First-principles data

With DFT (LDA), we obtain for a (001)-oriented monoclinic Sn2Ni3Sb2 surface (space group C2/m) (film thickness 5.0 Å) a work function of 4.71 eV.

Calculations on a (100)-oriented monoclinic GeSiO4 surface (space group C2) (film thickness 4.2 Å) with RPBE yield an electron affinity of 3.84 eV.

Calculations on CsRbScTlCl6 (space group F-43m) with DFT-PBE (remark: doubtful: it includes the strain energy of another functional's geometry) yield an energy of formation of -1.89 eV/atom.

Calculations on a neutral Ga-on-Al antisite (site 2 of 4) in GaAl2P2As (space group P1) (24-atom cell, from the pure elements) with DFT (LDA) (remark: doubtful: it includes the strain energy of another functional's geometry) yield a defect formation energy of 0.41 eV.

With DFT-PBE, we obtain for the neutral point defect Va_Se (site 4 of 8) in monoclinic Ti2ZrHfSe8 (space group Pm) (supercell of 24 atoms) a theoretical gap between filled and empty levels of 0.000 eV.

With MACE-MPA-0 (machine-learned potential), we obtain for the point defect Ni_Cu in tetragonal CuMnAl2 (space group P4/mmm) (1 of 8 replaced) a substitution energy of -0.90 eV.

Calculations on a (010)-oriented orthorhombic MgGeP2 surface (space group Pna2_1) (film thickness 4.1 Å) with DFT-HSE06 yield an electron affinity of 3.92 eV.

With DFT-PBE, we obtain for Al substituting for Si (site 4 of 4) in W3MoSi8 (space group P2/m) (1 in 16) a lattice constant a of 4.568 Å, a lattice constant b of 4.562 Å, a lattice constant c of 7.902 Å, a mean distance from the doped site to its 10 nearest neighbours of 2.652 Å and a change in volume per atom of 0.664 %.

With DFT-HSE06, we obtain for the point defect Nb_Ti in trigonal TiHfS4 (space group P-3m1) (1 of 4 replaced) a theoretical gap between filled and empty levels of 0.000 eV.

Calculations on trigonal MoWC (space group P3m1) with PET-OMAD-S (machine-learned potential) yield an elastic constant C44 of 107.4 GPa.

With DFT-PBEsol, we obtain for a (11-20)-oriented rhombohedral CSi3 surface (space group R3m) (film thickness 6.8 Å) a work function of 4.71 eV.

Calculations on rhombohedral Ga3CaSr2Ge3H3 (space group R3) with SevenNet-0+D3(BJ) (machine-learned potential) yield an energy of formation of -0.53 eV/atom.

With DFT-PBEsol, we obtain for the point defect Sn_Ti in rhombohedral ZrTiCN (space group R3m) (x_Sn = 25%) a density of states within about 0.4 eV of the Fermi level of 0.314 states/eV per atom.

With optB88-vdW, we obtain for the neutral point defect Va_Se (next to 3 Sb and 3 Sc) in monoclinic ScSb3Se4Te2 (space group Cm) (30-atom supercell, elemental reference states) (remark: doubtful: it includes the strain energy of another functional's geometry) a defect formation energy of 2.34 eV.

Calculations on the neutral point defect Pt_W in trigonal PtWS3Te (space group P3m1) (supercell of 24 atoms) with rev-vdW-DF2 yield a density of states within about 0.4 eV of the Fermi level of 0.628 states/eV per atom.

With PBE+D3(BJ), we obtain for a two-dimensional crystal of monoclinic Mo3SeS5 (space group Cm) (1 layer thick) (remark: doubtful) an electron affinity of 3.91 eV.

With PBE+D3(BJ), we obtain for tetragonal CuSnO2 (space group P4mm) a density of states at the Fermi level of 0.410 states/eV per atom and a mean Fermi velocity of 3.383 10⁵ m/s.

With HSE03, we obtain for a (111)-oriented antifluorite Li2S surface (space group Fm-3m) (film thickness 9.9 Å) an electron affinity of 1.07 eV.

Calculations on the point defect Ge_Bi in hexagonal BiGaCu2 (space group P-6m2) (1 of 8 replaced) with PET-OMat-S (machine-learned potential) yield a substitution energy of -0.23 eV.

In the lab, GaP (wurtzite, P63mc) shows a band gap of 2.13 eV (nanostructure, 4 K). Calculations on a (10-10)-oriented wurtzite GaP surface (film thickness 13.5 Å) with PBE0@PBE yield a theoretical smallest direct gap of 2.903 eV.

With DFT-PBE, we obtain for a (100)-oriented orthorhombic PdTiSi2 surface (space group Pmn2_1) (film thickness 7.8 Å) a surface energy of 1.11 J/m2.

Calculations on monoclinic InSc5N6 (space group P2/m) with DFT-r2SCAN yield a lattice constant a of 5.543 Å, a lattice constant b of 3.205 Å and a lattice constant c of 7.829 Å.

In experiments on SbI3 (R-3), the volume is 42.20 Å³/atom (diffraction). Calculations on rhombohedral SbI3 with PET-OMat-S+D3(BJ) (machine-learned potential) yield a volume of 40.4 Å³/atom.

With PBE+D3(BJ), we obtain for a two-dimensional crystal of monoclinic CuAgI2 (space group P2_1/m) (N = 2 layers) an ionization energy of 4.96 eV.

Calculations on monoclinic SnSi3O8 (space group P2) with DFT-PBE (remark: doubtful) yield a hole mass (harmonic mean over directions) of 1.420 m_e.

Calculations on rock-salt CaSe (space group Fm-3m) with DFT (LDA) yield a shear modulus (Hill average) of 38.94 GPa, a Young's modulus (Hill average) of 95.02 GPa, an elastic constant C11 of 130.5 GPa, an elastic constant C12 of 19.56 GPa, an elastic constant C44 of 30.63 GPa and a Poisson's ratio (Hill average) of 0.220.

With DFT-PBEsol, we obtain for a (11-20)-oriented rhombohedral AlGaPSb surface (space group R3m) (film thickness 4.1 Å) an ionization energy of 5.41 eV.

Measurements on MgSiN2 (Pna21) find a band gap of 5.6 eV (X-ray emission and absorption). With HSE06@PBE, we obtain for orthorhombic MgSiN2 (space group Pna21) a theoretical widest gap near the Fermi level of 5.344 eV and a theoretical gap between filled and empty levels of 5.344 eV.

With PBE+D3(BJ), we obtain for Bi substituting for Te in a sheet of Al2TeSe (1 in 9) (remark: doubtful) a work function of 4.83 eV.

As measured, Mg0.5Zn0.5O (alloy) has a band gap of 4.5 eV (film, metastable solid solution). Calculations on the neutral point defect Zn_Mg in hexagonal ZnMgO2 (space group P-6m2) (supercell of 32 atoms) with LAK yield a theoretical widest gap near the Fermi level of 1.983 eV and a theoretical gap between filled and empty levels of 1.983 eV.

Calculations on TiTaRuCo (space group P4mm) with DFT-PBEsol yield a lattice constant a of 3.039 Å, a lattice constant c of 6.103 Å, a density of 11.46 g/cm³, a mean distance to the nearest neighbour of 2.606 Å and a shortest distance between two atoms of 2.575 Å.

With r2SCAN+D4, we obtain for alpha′-InAg3 a density of states within about 0.2 eV of the Fermi level of 0.295 states/eV per atom and a mean Fermi velocity of 12.81 10⁵ m/s.